First-principles data

Li2FeP2S6 (P312, No. 149) was studied in PBEsol, where its theoretical band gap Eg equals 0.00 eV.
Mg5ZnO6 (C2/m, No. 12) was studied in LDA, where its theoretical band gap Eg equals 3.56 eV.
Within rev-vdW-DF2, Ga2AsCl (Pmn2_1, No. 31) ([001]–[010] shear strain: +2.25%) is found to have a theoretical band gap Eg of 0.00 eV.
Within PBE0, Hf3TiO8 (P-4m2, No. 115) (under 8 GPa pressure) is found to have a theoretical band gap Eg of 4.57 eV.
Within HSE06@PBE, Li2CO3 (C2/m, No. 12) is found to have a theoretical band gap Eg of 6.58 eV. Experiment gives Li2CO3 (C2/c) an optical gap of 7.5 eV (roughly, between 7.1 and 7.6 eV by the onset's assumed shape, at 295 K, by reflection electron energy loss spectroscopy).
ThGeO4 (I41/a) was studied in HSE03, where its theoretical band gap Eg equals 5.83 eV.
Ti3Mo3Al2C4 (P3m1, No. 156) was studied in r2SCAN, where its theoretical band gap Eg equals 0.00 eV.
MgZnO2 (P3m1, No. 156) (ε_biax = +1% in the (0001) plane) was studied in HSE06@PBE, where its theoretical band gap Eg equals 3.45 eV. Experimentally, MgZnO2 (alloy, P63mc) has a band gap of 4.5 eV (film).
NaVS2 (R3m, No. 160) was studied in PBE, where its theoretical band gap Eg equals 0.00 eV.
Within HSE06@PBE, In4Ga4SSe7 (P3m1, No. 156) (ε_biax = +1.5% in the (0001) plane) is found to have a theoretical band gap Eg of 0.89 eV.
Si2GeSn (P3m1, No. 156) (ε_biax = -1% in the (0001) plane) was studied in r2SCANh, where its theoretical band gap Eg equals 0.38 eV.
Within SCAN, Ga2AlAs3 (Cm) is found to have a theoretical band gap Eg of 0.72 eV.
Within GW (G₀W₀@PBEsol), 3R-MoS2 (R3m, No. 160) is found to have a theoretical band gap Eg of 1.33 eV.
Within HSE06, Ba2YTaO6 (Fm-3m) is found to have a theoretical band gap Eg of 4.97 eV. Experimentally, it has a band gap of 4.6 eV (powder, diffuse reflectance).
CdTe (P6_222, No. 180) was studied in MS2, where its theoretical band gap Eg equals 0.42 eV. In the lab, CdTe (F-43m) shows a band gap of 1.56 eV (bulk).
InGa2Al2P5 (Imm2, No. 44) (ε_biax = -2.4% in the (010) plane) was studied in HSE06, where its theoretical band gap Eg equals 1.80 eV.
Within PBE0, α′-NaV2O5 is found to have a theoretical band gap Eg of 1.92 eV. Experiment gives NaV2O5 (Pmmn) an optical gap of 0.9 eV (single crystal, 300 K, ellipsometry).
MgSr2TeO6 (P4/mmm, No. 123) (under 6 GPa pressure) was studied in r2SCAN+D4, where its theoretical band gap Eg equals 0.00 eV.
ScBN2 (P3m1, No. 156) was studied in GW (G₀W₀@LDA), where its theoretical band gap Eg equals 2.96 eV.
CoNi2Cu4 (Imm2, No. 44) (+2.25% axial strain along [010] at fixed cross-section) was studied in PBE, where its theoretical band gap Eg equals 0.00 eV.
Within PW91, Sr2N (R-3m, No. 166) (+2.4% axial strain along [0001] at fixed cross-section) is found to have a theoretical band gap Eg of 0.00 eV.
Within HSE06@PBE, Hf2ZrS6 (P-3m1, No. 164) is found to have a theoretical band gap Eg of 1.69 eV.
half-Heusler ScAuSn (F-43m) (+3% uniaxial strain along [001], other dimensions held) was studied in r2SCAN, where its theoretical band gap Eg equals 0.16 eV.
Within LDA, Sn2SSe3 (P-3m1, No. 164) (under 0.5 GPa pressure) is found to have a theoretical band gap Eg of 0.51 eV.
Within PW91, PbTe (Pm-3m, No. 221) (using the InTe cell parameters) is found to have a theoretical band gap Eg of 0.00 eV. Experiment gives unstrained PbTe (phase not stated) a band gap of 0.32 eV (290 K, direct, at L point).
Within HSE06@PBE, Zn4GeSi3N8 (P-4, No. 81) is found to have a theoretical band gap Eg of 4.65 eV.
Within r2SCAN, TiNbN2 (Imma, No. 74) (using the ZrNbN2 cell parameters) is found to have a theoretical band gap Eg of 0.00 eV.
La3Ag (P6_3/mmc, No. 194) (under 2 GPa pressure) was studied in AM05, where its theoretical band gap Eg equals 0.00 eV.
Within GW (G₀W₀@PBE), PbSiC2 (P3m1, No. 156) is found to have a theoretical band gap Eg of 0.71 eV.
Within PBE+D3(BJ), InTe (C2/m, No. 12) (ε_biax = -4.5% in the (001) plane) is found to have a theoretical band gap Eg of 0.20 eV. Experiment gives unstrained InTe (I4/mcm) a band gap of 0.22 eV (polycrystal, optical absorption).
VPtS2Se2 (P3m1, No. 156) was studied in r2SCAN, where its theoretical band gap Eg equals 0.00 eV.
Within B3LYP, Cd2HgTe3 (P3m1) is found to have a theoretical band gap Eg of 1.21 eV.